DFT results

crystal & symmetry & system & experiment & method & remark & result \\
\hline
Au4Cu5Sn3 & P3m1 & - & - & PET-OMat-S (machine-learned potential) & - & softest optical mode frequency at q = 0 (negative if unstable) -30.57 1/cm \\
PdCo & R-3m, rhombohedral & - & PdCo (alloy, Fm-3m): ordered moment = 2 μB (for Co, neutron diffuse scattering) & PBE & not the ground state & D(E) averaged from about 0.4 eV below to about 0.4 eV above E_F 1.613 states/eV per atom; maximum local spin moment 1.900 μ_B \\
FeSi-type RuSi & - & - & band gap = 0.26 eV (electrical transport) & HSE06@PBE & - & calculated bandgap 0.5 eV \\
Al4TeSe2S & P3m1, trigonal & at the lattice parameters of Ga4TeSe2S & - & MACE-MPA-0+D3(BJ) (machine-learned potential) & - & isotropic shear modulus μ (Hill approximation) 12.62 GPa; E_VRH 32.38 GPa; c11 61.34 GPa; c12 21.33 GPa; c13 17.03 GPa; c33 22.34 GPa \\
Na3ScI6 & Fm-3m, cubic & 3 GPa & - & PBE & - & cell volume per atom 37 Å³/atom \\
rhombohedral GeTe & - & (0001) biaxial strain, ε = +1% & unstrained GeTe (Fm-3m): volume = 27.27 Å³/atom (diffraction) & LDA & - & cell volume per atom 26 Å³/atom \\
YGa2AlN4 & P2/m & - & - & PET-OMAD-S (machine-learned potential) & - & ΔE_f -0.8 eV atom⁻¹ \\
Zn2SiO4 & I-42d & +2.4% uniaxial strain along [001] & unstrained Zn2SiO4 (willemite, R-3): band gap = 5.4 eV & PBEsol & - & calculated bandgap 2.7 eV \\
AlNbRu2 & P4/mmm, tetragonal & - & - & r²SCAN & - & ΔE_f -0.6 eV atom⁻¹ \\
SrHfFe2Ga10 & Pmmm & - & - & PBEsol & - & D(E) averaged from about 0.4 eV below to about 0.4 eV above E_F 0.415 states/eV per atom \\
HfMoN2 & P-6m2 & +1.6% biaxial strain in the (10-10) plane, other dimensions held & - & PBEsol & - & calculated bandgap 0.0 eV \\
KNbO3 & Pm-3m & +2.4% uniaxial strain along [111] & unstrained KNbO3 (P4mm): volume = 12.98 Å³/atom (diffraction) & LDA & - & cell volume per atom 13 Å³/atom \\